When Cu2Al3 in P-3m1 is calculated with r²SCAN (remark: without LO-TO splitting), the ω_max(Γ) is 360 cm^-1.

We ran r²SCAN on Mo2Ru3Ni in #156 (+2.25% shear, axes [11-20] and [1-100]) and found that its lowest zone-center optical phonon frequency (negative if imaginary) is 62.71 cm^-1.

When SrCu2O3 in #59 is calculated with GGA-PBEsol, the unit-cell edge length a is 3.918 angstrom, the b is 11.40 angstrom, the lattice constant c is 3.494 angstrom, the calculated density is 5.589 g/cc, the mean nearest-neighbour (NN) spacing is 2.002 angstrom and the average distance from Sr to its 8 nearest neighbors is 2.618 angstrom.

When MgGa2S4 in #111 is calculated with PBEsol+D3(BJ)-ATM, the effective mass of electrons is 0.24 m₀.

We ran HISS on TiCoSi in #189 (under uniaxial strain of +2.4% in the [11-20] direction) and found that its calculated band gap is 0.00 eV.

We ran HSE on Ti4AuAsC2 in P-6m2 and found that its calculated band gap is 0.00 eV.

When V3Mo5 in #123 (at 16 GPa) is calculated with HSE, the atomic volume is 13.6 Å³ per atom.

We ran evGW0@PBEsol on GaAl3N4 in #160 (at 8 GPa) and found that its calculated band gap is 4.26 eV. When Al0.75Ga0.25N (alloy, wurtzite, P63mc) is measured, the band gap is 5.25 eV (film, 300 K, deep-UV photoluminescence).

When Ti4AlAsN2 in #187 is calculated with PET-MAD-S 1.6 (machine-learned potential), the enthalpy of formation is -1.36 eV/atom.

We ran DFT-LDA on Fe4Al3 in #139 (under uniaxial strain of +1.5% in the [001] direction) and found that its calculated band gap is 0.00 eV.

We ran LAK on K2VMnF6 in #225 and found that its largest on-site spin moment is 4.593 μB.

When Ba2AuSb in #123 is calculated with rVV10 (remark: doubtful: it includes the strain energy of another functional's geometry), the total energy with respect to the Fm-3m structure is 85.43 meV atom⁻¹.